DFT results

formula	space group	case	theory	remark	result	observed
Ti2BiKO6	#225	under 4 GPa	r²SCAN	doubtful	harmonic mean of the directional hole effective masses 1.394 mₑ	-
Zr5SSe9	P3m1	-	PBE+D3(BJ)	-	mass density 5.510 g/cc; avg. NN distance rNN 2.668 angstrom; lattice parameter a 3.729 angstrom; c-axis length 30.01 angstrom; average distance from the Zr site to its 6 nearest neighbors 2.673 angstrom	-
rhombohedral Bi	#166	uniaxial [1-100] strain of +3%	PW91	doubtful: this method may have relaxed the cell to another structure than the given one	mean atomic volume 37.3 Å3/atom	unstrained Bi (R-3m): volume = 34.99 Å³/atom (4 K, diffraction)
AlNa5Se2S2	#4	-	PET-OMat-S (machine-learned potential)	-	formation energy per atom -1.13 eV atom⁻¹	-
rock salt LiCl	-	uniaxial [001] strain of -1.6%	PBEsol	-	lowest optical phonon frequency at Γ (imaginary shown as negative) 197.3 cm^-1; mean high-frequency relative permittivity 3.093; isotropically averaged refractive index n(λ → ∞) 1.759; birefringence Δn (ne − no) -0.006	unstrained LiCl (Fm-3m): electronic permittivity = 2.8 (from n squared), refractive index = 1.662 (at 589 nm, 298 K)
NbFeNi2O6	#146	-	PBE+U	-	net spin moment 0.50 μ_B/atom	-
Ca2CoAg	P4/mmm	-1% biaxial strain in the (001) plane	PBEsol	-	calculated band gap 0.00 eV	-
Al5Ta3	#47	under +5.4% shear between [010] and [100]	r²SCAN	-	DOS within ~0.2 eV of EF 0.439 states/eV per atom	-